rock-salt lead selenide (Fm-3m) was studied in DFT-LDA, where its bulk modulus equals 58 GPa. Experimentally, PbSe (Fm-3m) has a bulk modulus of 54 GPa (cubic, from single-crystal elastic constants).
CuRu3 intermetallic (P4/mmm) (cell parameters taken from CuAl3) was studied in DFT (PBEsol), where its avg. NN distance rNN equals 2.719 Å and its average of the 12 shortest interatomic distances from the Ru site equals 2.742 Å.
RuCuNb2 intermetallic (P4/mmm) was studied in PET-OMAD-S (machine-learned potential) (remark: without LO-TO splitting), where its top zone-centre optical mode equals 213 cm^-1.
Within DFT (r2SCAN), lanthanum monohydride (LaH) (P6_3/mmc) (remark: doubtful) is found to have an electron-phonon interaction constant lambda of 0.503.
Within DFT-LDA, ordered Ga0.5Al0.5Sb (P-4m2) is found to have an electron effective mass m* of 0.11 m₀.
Within DFT (PBEsol), NaCl-type hafnium carbide is found to have a volume of 12.2 A^3/atom.
ordered ScZn0.5Cd0.5 (Fm-3m) was studied in DFT-LDA, where its bulk modulus equals 90 GPa.
rock-salt barium sulfide (Fm-3m) (under an applied pressure of 6 GPa) was studied in WC, where its volume equals 28.8 A^3/atom. As measured, BaS (Fm-3m) at ambient pressure has a volume of 32.58 Å³/atom (diffraction).
Na2PtH4 (I4/mmm) (+2% biaxial strain in the (001) plane) was studied in hybrid DFT (HSE06), where its calculated E_gap equals 3.30 eV.
GaSrGeH (P3m1) (+2% (0001) biaxial strain) was studied in DFT (PBEsol), where its length of lattice vector a equals 4.282 Å, its unit-cell edge length c equals 4.796 Å, its mass density equals 5.037 g/cc, its avg. NN distance rNN equals 2.131 Å, its minimum first-shell distance around Ga equals 1.743 Å and its longest Ga–X distance (X = first-shell neighbor) equals 1.743 Å.
the rubidium yttrium sulfide RbYS2 (R-3m) (+0.8% (0001) biaxial strain) was studied in DFT (PBEsol), where its transverse acoustic velocity vT in polycrystalline form equals 2.762 km/s and its Debye temperature (elastic) equals 305.0 K.
ordered Mg0.5Cd0.5S (P3m1) (uniaxially strained by -1.5% along [0001]) was studied in PET-OMAD-S+D3(BJ) (machine-learned potential), where its orientation-averaged phonon thermal conductivity at 300 K equals 8.623 W m-1 K-1, its lattice contribution to the thermal conductivity normal to the c axis at 300 K equals 9.540 W m-1 K-1, its c-axis lattice thermal conductivity at 300 K equals 6.789 W m-1 K-1 and its κl,avg (300 K, no isotope scattering) equals 8.873 W m-1 K-1.
Within HSEsol, the lead mercury telluride Pb2HgTe3 (P-3m1) is found to have a calculated E_gap of 0.00 eV.
Within DFT (r2SCAN), TiNb2CN2 (I4/mmm) is found to have a bulk resistivity × MFP, c direction of 52.55 10⁻¹⁶ Ω m².
antifluorite lithium selenide (Fm-3m) (under an applied pressure of 2 GPa) was studied in vdW-DF-cx, where its electron effective mass m* equals 0.37 m₀.
zinc selenide (ZnSe) (uniaxially strained by -1% along [001]) was studied in GW (G0W0@PBE), where its calculated Eg (direct) equals 2.341 eV. Measurements on unstrained ZnSe (zincblende, F-43m) find a band gap of 2.67 eV.